Simulation summary

Calculations on Ba4Po3S [Pm-3m, #221] with r2SCAN (remark: without LO-TO splitting) yield a highest zone-center phonon frequency of 109 cm⁻¹.
With PET-OMat-S (machine-learned potential), we obtain for ScNbAl4 [F-43m] (remark: without LO-TO splitting) a highest zone-center phonon frequency of 512 cm⁻¹.
With HSE06, we obtain for Ga5Ti3 [Pmmm, #47] (remark: without LO-TO splitting) a highest zone-center phonon frequency of 318 cm⁻¹.
Calculations on Zn4MgS4Se [Imm2, #44] with PET-OMat-S (machine-learned potential) (remark: without LO-TO splitting) yield a highest zone-center phonon frequency of 385 cm⁻¹.
With r2SCAN, we obtain for SrMgYWO6 [Cm] (on the lattice of CaMgYWO6) (remark: without LO-TO splitting) a highest zone-center phonon frequency of 806 cm⁻¹.
Calculations on GaAgCl3Br [P1, #1] with r2SCAN (remark: without LO-TO splitting) yield a highest zone-center phonon frequency of 360 cm⁻¹.
With r2SCAN, we obtain for PbCd3S4 [Cm] (+2% biaxial strain in the (100) plane) (remark: without LO-TO splitting) a highest zone-center phonon frequency of 300 cm⁻¹.
Calculations on Ca3CoC4 [C2/m] (-1% biaxial strain in the (100) plane) with r2SCAN (remark: without LO-TO splitting) yield a highest zone-center phonon frequency of 1649 cm⁻¹.
Calculations on PdTeSe4 [C2/m, #12] with rVV10 (remark: without LO-TO splitting) yield a highest zone-center phonon frequency of 212 cm⁻¹.
Experimentally, ZnO (P63mc) has a highest zone-centre phonon of 551.7 cm⁻¹ (single crystal, 10 K, inelastic neutron scattering). Calculations on zinc oxide (ZnO) [P3m1, #156] with PET-MAD-S 1.6 (machine-learned potential) (remark: without LO-TO splitting) yield a highest zone-center phonon frequency of 556 cm⁻¹.
With PBEsol, we obtain for Y3Ru2Ni [P4/mmm] (remark: without LO-TO splitting) a highest zone-center phonon frequency of 216 cm⁻¹.
With r2SCAN+D4, we obtain for Na3TeF [Pm-3m, #221] (uniaxial strain ε = +2.4% along [111]) (remark: without LO-TO splitting) a highest zone-center phonon frequency of 239 cm⁻¹.
With PBEsol, we obtain for LaZn2GaGe [Imm2] (remark: without LO-TO splitting) a highest zone-center phonon frequency of 239 cm⁻¹.
Calculations on ordered In0.5Al0.5Cl3 [C2, #5] (under biaxial strain of +0.5% in the (001) plane) with r2SCAN+D3(BJ) (remark: without LO-TO splitting) yield a highest zone-center phonon frequency of 371 cm⁻¹.
With PBEsol, we obtain for ordered AlAs0.5Sb0.5 [R3m, #160] (uniaxial strain ε = +1% along [11-20]) (remark: without LO-TO splitting) a highest zone-center phonon frequency of 354 cm⁻¹.
Calculations on SnPb2SrTe4 [P4/mmm, #123] with HSE06 (remark: without LO-TO splitting) yield a highest zone-center phonon frequency of 140 cm⁻¹.
With HSE06, we obtain for ZnTiZr2 [P4/mmm, #123] (remark: without LO-TO splitting) a highest zone-center phonon frequency of 220 cm⁻¹.
When unstrained Ge (Fd-3m) is measured, the highest zone-centre phonon is 301 cm⁻¹ (Raman spectroscopy). With PBEsol, we obtain for 4H-Ge [P63/mmc] (-2.4% uniaxial strain along [11-20], other dimensions held) (remark: without LO-TO splitting) a highest zone-center phonon frequency of 296 cm⁻¹.
Calculations on GaInS3 [Cmc2_1, #36] with rVV10 (remark: without LO-TO splitting) yield a highest zone-center phonon frequency of 360 cm⁻¹.
Calculations on HgCu2SiSeS2Te [Cm, #8] (uniaxial strain ε = -1.5% along [100]) with PBEsol (remark: without LO-TO splitting) yield a highest zone-center phonon frequency of 444 cm⁻¹.
With SevenNet-l3i5 (machine-learned potential), we obtain for CuPdHfGe2 [I-4m2, #119] (remark: without LO-TO splitting) a highest zone-center phonon frequency of 325 cm⁻¹.
Calculations on BeZnS2 [P-4m2] (at 6 GPa) with PBEsol (remark: without LO-TO splitting) yield a highest zone-center phonon frequency of 608 cm⁻¹.
Calculations on ordered In0.75Ga0.25Se [R3m, #160] (uniaxial ε_[11-20] = +1.6%, ε_⊥ = 0) with MACE-MPA-0+D3(BJ) (machine-learned potential) (remark: without LO-TO splitting) yield a highest zone-center phonon frequency of 248 cm⁻¹.
Calculations on ordered Ga0.5Al0.5P [R3m, #160] (under biaxial strain of -0.75% in the (0001) plane) with PBEsol (remark: without LO-TO splitting) yield a highest zone-center phonon frequency of 446 cm⁻¹.